At the linear response in r2SCAN level, Hf2Zr3Pt3 (P63/mcm) shows an electron-phonon mass enhancement parameter λ of 0.78.

According to linear response in PBEsol, Ti8N7 (Fm-3m) has an electron-phonon mass enhancement parameter λ of 0.86.

According to linear response in r2SCAN, ordered Ga0.25Al0.75 (Pm-3m) (spin-orbit: if heavy) has an electron-phonon mass enhancement parameter λ of 0.53.

According to linear response in r2SCAN, Ir4Si5 (P21/m) has an electron-phonon mass enhancement parameter λ of 0.31.

At the linear response in r2SCAN level, Hf3Ti2TaN6 (P-6m2) shows an electron-phonon mass enhancement parameter λ of 0.83.

At the linear response in r2SCAN level, ScC (Pnma) shows an electron-phonon mass enhancement parameter λ of 0.43.

At the linear response in PBEsol level, Zr3Al2 (P42/mnm) shows an electron-phonon mass enhancement parameter λ of 1.02.

According to linear response in PBEsol, PdBi2 (I4/mmm) has an electron-phonon mass enhancement parameter λ of 0.85. Experimentally, PdBi2 (alpha, monoclinic centrosymmetric, C2/m) has an electron–phonon coupling constant of 0.54 (single crystal, by McMillan's formula, heat capacity with McMillan analysis).

According to linear response in r2SCAN, Zn3GaO4 (I-42m) has an electron-phonon mass enhancement parameter λ of 0.30.

At the linear response in r2SCAN level, yttrium monocarbide (YC) (C2/m) shows an electron-phonon mass enhancement parameter λ of 0.57.

According to linear response in r2SCAN, Co2NiGe6 (P-3m1) (spin-orbit: if heavy) has an electron-phonon mass enhancement parameter λ of 0.37.

According to linear response in r2SCAN, LaZn2Si2 (I4/mmm) has an electron-phonon mass enhancement parameter λ of 0.50.

At the linear response in r2SCAN level, Sc4Nb5C4N5 (P-3m1) (spin-orbit: if heavy) shows an electron-phonon mass enhancement parameter λ of 0.98.

At the linear response in r2SCAN level, Zr4Zn2O (C2/m) shows an electron-phonon mass enhancement parameter λ of 0.81.

According to linear response in PBEsol, LiIn4Se5 (I4/m) has an electron-phonon mass enhancement parameter λ of 0.65.

According to linear response in r2SCAN, Ga2Al3 (R-3m) (spin-orbit: if heavy) has an electron-phonon mass enhancement parameter λ of 0.61.

According to linear response in r2SCAN, α-Zr5Si4 has an electron-phonon mass enhancement parameter λ of 0.36.

According to linear response in r2SCAN, Mg2ZrN2 (P-3m1) has an electron-phonon mass enhancement parameter λ of 0.34.

According to linear response in PBEsol, primitive tetragonal YRh4B4 has an electron-phonon mass enhancement parameter λ of 1.02. When it is measured, the electron–phonon coupling constant is 0.69 (by McMillan's formula, from Tc and Debye temperature).

According to linear response in r2SCAN, Y3CO (C2/m) (spin-orbit: if heavy) has an electron-phonon mass enhancement parameter λ of 0.28.

At the linear response in r2SCAN level, Nb2MoSe (P4/nmm) (spin-orbit: if heavy) shows an electron-phonon mass enhancement parameter λ of 0.84.

At the linear response in r2SCAN level, LiCu2Ge (Fm-3m) shows an electron-phonon mass enhancement parameter λ of 0.37.

At the linear response in r2SCAN level, rock-salt tin monoarsenide shows an electron-phonon mass enhancement parameter λ of 0.55. When it is measured, the electron–phonon coupling constant is 0.66 (single crystal, by McMillan's formula, inverted McMillan equation from Tc and calorimetric Debye temperature).

According to linear response in r2SCAN, Al3B (R-3m) (spin-orbit: if heavy) has an electron-phonon mass enhancement parameter λ of 0.40.